When L10 TiAl (-1% uniaxial strain along [001]) is calculated with BEEF-vdW, the computed electronic band gap is 0.00 eV. Measurements on unstrained TiAl (phase not stated) find a band gap of 0 eV (metallic, no gap).
When ScS (P63/mmc) is calculated with optB88-vdW, the computed electronic band gap is 0.00 eV. In experiments on ScS (Fm-3m), the band gap is 0 eV (a metal, no gap).
We ran GGA-PBEsol on CdIn2GeSbAs3 (Cm) (-1.5% uniaxial strain along [010]) and found that its computed electronic band gap is 0.00 eV.
We ran HSE on RbZnP (P4/nmm) (on the lattice of KZnP) and found that its computed electronic band gap is 0.73 eV.
We ran OFR2 on MgAgInSi (Cm) and found that its computed electronic band gap is 0.00 eV.
When MnAlF5 (Immm) (+2.4% biaxial strain in the (100) plane, other dimensions held) is calculated with r²SCAN, the computed electronic band gap is 3.93 eV.
We ran HSE on ordered PbSn0.5Si0.5As2 (I-4) (on the lattice of Cd2SnSiAs4) and found that its computed electronic band gap is 0.00 eV.
When GeBi2Te4 (R-3m) (+1.5% uniaxial strain along [1-100], other dimensions held) is calculated with HSE, the computed electronic band gap is 1.03 eV. Measurements on unstrained GeBi2Te4 (R-3m) find a band gap of 0.18 eV.
We ran HSE12s on KGaSn (P63/mmc) and found that its computed electronic band gap is 0.53 eV.
When Ge3Sn3Se2Te4 (C2/m) is calculated with HISS, the computed electronic band gap is 0.40 eV.
When ordered Si0.5Ge0.25Sn0.25 (Fmm2) (+1.5% uniaxial strain along [001]) is calculated with GGA-PBEsol, the computed electronic band gap is 0.00 eV.
When wurtzite AlAs (P63mc) (-3.6% uniaxial strain along [0001], other dimensions held) is calculated with TASK, the computed electronic band gap is 2.56 eV. When unstrained AlAs (phase not stated) is measured, the band gap is 2.24 eV (4 K).